First-principles data

DFT-PBEsol gives PtAl2 [P-3m1] a wavenumber of the lowest-lying optical phonon at the Brillouin zone centre (negative if imaginary) of 142.2 1/cm.

GFN1-xTB (tight binding) gives ordered Ga<sub>0.125</sub>Al<sub>0.875</sub>P [Pm] (remark: without LO-TO splitting) a highest Γ-point phonon frequency of 385 1/cm.

DFT (LDA) predicts that AuSn<sub>4</sub> [Ccce] has a volume of 24.2 Å3/atom. In the lab, AuSn4 (Aea2) shows a volume of 24.84 Å³/atom (diffraction).

DFT-PBEsol gives ordered Ge<sub>0.5</sub>Si<sub>0.5</sub>O<sub>2</sub> [P321] a calculated bandgap energy of 3.63 eV.

DFT-PBE predicts that NbVO<sub>5</sub> [Cc] (+4.5% strain applied along the [001] axis) has a lattice parameter a of 12.31 Å, a lattice parameter b of 4.805 Å, a c-axis length of 5.840 Å, a mass per unit volume of 4.433 g/cc, a mean nearest-neighbor separation of 1.776 Å and a minimum first-shell coordination distance d<sub>min</sub> of Nb of 1.814 Å.

DFT (LDA) gives In2Al2N3As [Cm] (+2.4% uniaxial strain along [010]) a total energy per atom referenced to zero strain of 4.230 meV atom⁻¹ and an axial stress under uniaxial loading (tensile positive) of 3.683 GPa.

WC gives MnFe<sub>2</sub>PtNi<sub>8</sub> [Pmmm] a magnetization M of 1.23 μB per atom.

DFT-PBE gives PbSnSeTe [P4/mmm] a volume of 32.2 Å3/atom.

PET-OMat-S (machine-learned potential) gives ordered CdSe<sub>0.5</sub>Te<sub>0.5</sub> [R3m] a bulk elastic modulus of 39 GPa.

DFT-PBEsol predicts that ordered ZnS<sub>0.5</sub>Se<sub>0.5</sub> [P-4m2] has a polycrystalline shear modulus in the Voigt-Reuss-Hill approximation of 31.50 GPa, a VRH-averaged elastic modulus E of 82.40 GPa and an energy per atom referenced to the Cm structure of 2.88 meV atom⁻¹.

DFT-PBE gives GdInN<sub>2</sub> [R-3m] ((0001) in-plane biaxial strain of +1%) a lattice parameter a of 3.518 Å, a c-axis length of 16.16 Å, a mass per unit volume of 8.632 g/cc, a mean nearest-neighbor separation of 2.433 Å, a minimum first-shell coordination distance d<sub>min</sub> of N of 2.429 Å and a distance from N to its farthest first-shell neighbor of 2.445 Å.

DFT-PBE gives FeMnPdNi [Pmmm] (-1% uniaxial strain along [010]) a volume of 13.1 Å3/atom.

SevenNet-0 (machine-learned potential) predicts that Pt3Ag5 [Pm] has a bulk elastic modulus of 131 GPa.

PBE+D3(BJ) gives trigonal Te [P3121] (at 6 GPa) a wavenumber of the lowest-lying optical phonon at the Brillouin zone centre (negative if imaginary) of 80.62 1/cm.

vdW-DF-C09 predicts that Sn<sub>3</sub>PbGe<sub>4</sub>Si<sub>4</sub> [Cm] (+0.5% strain applied along the [010] axis) has a DOS near E<sub>F</sub> (about ±0.4 eV) of 0.058 states/eV per atom.

DFT-PBEsol gives Li<sub>2</sub>Cu<sub>3</sub>F<sub>6</sub> [C2/m] an E<sub>form</sub> of -1.75 eV per atom.